First-principles data

r²SCAN run on Sc-Zr-Ru compound ScZrRu₂ in Fm3̄m, No. 225 finished: volume = 16.8 Å³ per atom
r²SCAN run on NaAuGe (sodium gold germanide) in Imm2, No. 44 finished: volume = 20.1 Å³ per atom [observed: volume 20.09 Å³/atom (diffraction)]
r²SCAN run on LaAuGe (lanthanum gold germanide) in P6₃mc, No. 186 finished: volume = 23.9 Å³ per atom [observed: volume 23.45 Å³/atom (diffraction)]
r2SCAN+rVV10 run on Cd2Sn2AsP3 in C2 finished: volume = 25.9 Å³ per atom
r²SCAN run on Ti3O3N2 in Cmcm finished: volume = 11.4 Å³ per atom
r²SCAN run on CuBSeS in Cc finished: volume = 15.4 Å³ per atom
r²SCAN run on Nb-Pd compound Nb₃Pd in Pm3̄n, No. 223 finished: volume = 17.3 Å³ per atom
r²SCAN run on EuRh2B2N in I4/mmm finished: volume = 12.3 Å³ per atom
r²SCAN run on Zr15NiSi16 in Cm finished: volume = 17.5 Å³ per atom
r2SCAN+rVV10 run on La₂InO₂ (lanthanum indium oxide) in I4/mmm, No. 139 finished: volume = 23.4 Å³ per atom
HSE06+D3 run on arsenic monoselenide in P2₁/c, No. 14 finished: volume = 24.4 Å³ per atom [observed: volume 26.65 Å³/atom (diffraction)]
r²SCAN run on AgBi₁₅V₁₆O₆₄ (silver bismuth vanadium oxide) in I4̄m2, No. 119, nonmagnetic calculation finished: volume = 14.2 Å³ per atom
r2SCAN+rVV10 run on La2Te in I4/mmm finished: volume = 31.8 Å³ per atom
r²SCAN run on UPt₂Si (uranium platinum silicide) in Cmcm, No. 63 finished: volume = 17.8 Å³ per atom
r2SCAN+rVV10 run on O8 Si2 V3 in Cmce, No. 64 finished: volume = 9.9 Å³ per atom
r²SCAN run on Ir₄Ge₅ (iridium germanide) in P4̄c2, No. 116 finished: volume = 16.2 Å³ per atom
r2SCAN+U+rVV10 run on magnesium aluminium oxide spinel finished: volume = 9.4 Å³ per atom [observed: volume 9.87 Å³/atom (diffraction)]
r2SCAN+U run on Er₂NpO₆ (erbium neptunium oxide) in P4₂/mnm, No. 136 finished: volume = 14.3 Å³ per atom
r²SCAN run on rock-salt ZrN in Fm-3m, no spin finished: volume = 12.1 Å³ per atom [observed: ZrN (Fm-3m): volume 11.99 Å³/atom (diffraction)]
r²SCAN run on TbNi₆Si₄ (terbium nickel silicide) in P6̄m2, No. 187 finished: volume = 12.4 Å³ per atom
HSE06 run on KAg₇Al₈O₁₆ (potassium silver aluminum oxide) in P6̄m2, No. 187 finished: volume = 11.2 Å³ per atom
r2SCANh run on Ag15 Al16 Na1 S24 Se8 in P1, No. 1 finished: volume = 22.1 Å³ per atom
r²SCAN run on Ba3 N1 Sb1 in Pnma, No. 62 finished: volume = 33.5 Å³ per atom
r²SCAN run on MgNb₈O₁₄ (magnesium niobium oxide) in Pbam, No. 55 finished: volume = 11.8 Å³ per atom
r2SCAN+rVV10 run on GaAlSb2 in P-4m2 finished: volume = 28.8 Å³ per atom
r²SCAN run on layered perovskite K₂MgF₄ finished: volume = 14.7 Å³ per atom
r²SCAN run on cubic distrontium silicide finished: volume = 37.0 Å³ per atom [observed: Sr2Si (Pnma): volume 33.35 Å³/atom (diffraction)]
r²SCAN run on Ti-V-Pd compound Ti₂VPd in P4/mmm, No. 123 finished: volume = 15.4 Å³ per atom
HSE06+D3 run on Br2 Se1 Sr2 in P3̄m1, No. 164 finished: volume = 32.5 Å³ per atom
HSEsol run on Sb31 Si16 Sn1 Zn16 in C2, No. 5 finished: volume = 26.8 Å³ per atom
r2SCAN+rVV10 run on CuHgInTe₃ (copper mercury indium telluride) in I4̄2d, No. 122 finished: volume = 31.4 Å³ per atom
r2SCAN+rVV10 run on Cs₂Pd₃Te₄ (cesium palladium telluride) in Fmmm, No. 69 finished: volume = 32.7 Å³ per atom